DFT results

Compound & Symmetry & Case & Functional & Remark & Result & observed \\
\hline
AlPd$_{9}$Ti$_{2}$ & P4/mmm, no. 123 & zinc substitutional on aluminum, 1/4 substitution & PET-OMAD-S (machine-learned potential) & - & substitution energy 1.10 eV & - \\
(11$\bar{2}$0)-oriented NiPd$_{3}$Co$_{2}$ surface & P3m1, no. 156 & 5.3 Å slab & PET-OMat-S (machine-learned potential) & - & surface energy 1.74 J/m² & - \\
Mg2CdZnTe4 & Amm2 & - & r2SCAN & - & calculated widest gap near the Fermi level 1.905 eV; calculated gap between filled and empty levels 1.905 eV & - \\
Ni$_{3}$Pt$_{4}$Hf & C2/m, no. 12 & - & r2SCAN & - & largest spin moment on one atom 0.966 μB & - \\
CaSiN2 & Pna21 & S substituting for N (site 2 of 2), 1 in 16 & r2SCAN & - & calculated widest gap near the Fermi level 3.382 eV; calculated gap between filled and empty levels 0.000 eV & undoped CaSiN2 (Pbca): optical gap 4.5 eV (at an unstated temperature, by diffuse reflectance) \\
V4Mo3 & R-3m & neutral V vacancy (site 2 of 2), 28-atom cell, V-rich & PET-MAD-S 1.6 (machine-learned potential) & - & formation energy 3.97 eV & - \\
VSe$_{2}$ & - & iodine substitutional on selenium in a sheet, with 12.5% iodine & optB86b-vdW+U & doubtful & ionization energy 5.30 eV & - \\
CrHf$_{4}$N$_{3}$ & P6$_{3}$/mmc, no. 194 & carbon substitutional on nitrogen (site 2 of 2), with 16.7% carbon & AM05 & doubtful & net spin moment of the cell 4.264 μB & - \\
SiO2 & Pmma & N substituting for O (site 2 of 4), 1 in 24 & HSE06 & - & lattice constant a 5.245 Å; lattice constant b 7.590 Å; lattice constant c 8.035 Å; mean distance from the doped site to its 2 nearest neighbours 1.704 Å; change in volume per atom 0.695 % & - \\
AsP & - & germanium substitutional on arsenic in a sheet, with 6.25% germanium & PBEsol & - & ionization energy 5.35 eV & - \\
ordered Rb$_{0.5}$Na$_{0.5}$TaO$_{3}$ & P4/mmm, no. 123 & neutral vacant oxygen site (2-fold site), 30-atom supercell, elemental reference states & SevenNet-0 (machine-learned potential) & - & formation energy 5.66 eV & - \\
(001)-oriented Mo$_{2}$WNbC$_{2}$ surface & P2$_{1}$, no. 4 & 6.1 Å slab & HSE06 & doubtful: it includes the strain energy of another functional's geometry & surface energy 3.45 J/m² & - \\
Pt6Al8Si & R-3 & - & MS-B86bl & - & formation energy -0.99 eV per atom & - \\
Ga$_{3}$Zr$_{5}$ & I4/mcm, no. 140 & - & PBEsol & without LO-TO splitting & highest zone-center phonon 236 cm⁻¹ & - \\
(11$\bar{2}$0)-oriented Pd$_{2}$LaBaP$_{2}$ surface & P$\bar{3}$m1, no. 164 & 6.3 Å slab & r2SCAN & - & mean distance to the nearest neighbour 2.630 Å; distance between the film's outermost nuclei 4.573 Å; shortest distance between two atoms 2.365 Å & - \\
InHf$_{4}$MgN$_{2}$ & P$\bar{6}$m2, no. 187 & - & PBEsol & - & elastic constant C33 211.7 GPa; elastic constant C44 82.13 GPa; Poisson's ratio (Hill average) 0.242; longitudinal speed of sound in a polycrystal 4.751 km/s; transverse speed of sound in a polycrystal 2.773 km/s; elastic Debye temperature 358.4 K & - \\
(010)-oriented AgCoLa$_{2}$ surface & P2$_{1}$/m, no. 11 & 11.1 Å slab & r2SCAN & - & surface energy 0.80 J/m² & - \\
HfSn$_{2}$SiO$_{6}$ & R3, no. 146 & 2D form, 4 ML & HSEsol & - & calculated smallest direct gap 3.754 eV & - \\
MoTaS$_{3}$Te & P2/m, no. 10 & - & LDA & - & density of states within about 0.4 eV of the Fermi level 0.488 states/eV per atom & - \\
KGeF$_{3}$ & P2$_{1}$/m, no. 11 & neutral vacant fluorine site (4-fold site), 30-atom supercell, elemental reference states & HSE06 & doubtful: it includes the strain energy of another functional's geometry & formation energy 5.13 eV & - \\
SrMg2Cu2Sn2 & R-3m & (10-11) surface, 11.5 Å film & PBEsol & - & density of states within about 0.2 eV of the Fermi level 0.344 states/eV per atom & - \\
(010)-oriented ordered Cd$_{0.5}$Hg$_{0.5}$S surface & Pmc2$_{1}$, no. 26 & 7.2 Å slab & vdW-DF3-opt2 & doubtful: it includes the strain energy of another functional's geometry & surface energy 0.30 J/m² & - \\
Hg2CuTi-type CoMn$_{2}$Ge & - & - & PBEsol & doubtful & volume 11.3 Å³ per atom & - \\
(101)-oriented Ni$_{2}$Sc$_{3}$Mg surface & P4/mmm, no. 123 & 9.1 Å slab & r2SCAN & - & density of states within about 0.2 eV of the Fermi level 0.878 states/eV per atom & - \\
MgYPd5P2 & P4/mmm & neutral O interstitial, 36-atom cell & HSE06 & - & density of states within about 0.4 eV of the Fermi level 0.203 states/eV per atom & - \\
(001)-oriented ZrGe surface & Pnma, no. 62 & 13.4 Å slab & PET-MAD-S 1.6 (machine-learned potential) & - & surface energy 1.38 J/m² & - \\
TlCuS & P4/nmm & - & HSE06 & - & calculated smallest direct gap 1.568 eV & - \\
(100)-oriented InSrP surface & Pnma, no. 62 & 7.4 Å slab & LDA & - & surface energy 0.95 J/m² & - \\
(001)-oriented NiMnGe surface & Pnma, no. 62 & 10.5 Å slab & r2SCAN & - & density of states within about 0.2 eV of the Fermi level 0.621 states/eV per atom; spin polarisation near the Fermi level -27.05 %; largest spin moment on one atom 4.073 μB & - \\
(001)-oriented Ru$_{2}$O$_{5}$ surface & C2/m, no. 12 & 9.7 Å slab & r2SCAN & - & density of states within about 0.2 eV of the Fermi level 0.632 states/eV per atom & - \\
L12 Rh$_{3}$Ti & - & - & optPBE-vdW & - & density of states within about 0.4 eV of the Fermi level 0.911 states/eV per atom & - \\
(010)-oriented BeCs$_{2}$O$_{2}$ surface & C2/m, no. 12 & 11.7 Å slab & LAK & doubtful: it includes the strain energy of another functional's geometry & surface energy 0.23 J/m² & - \\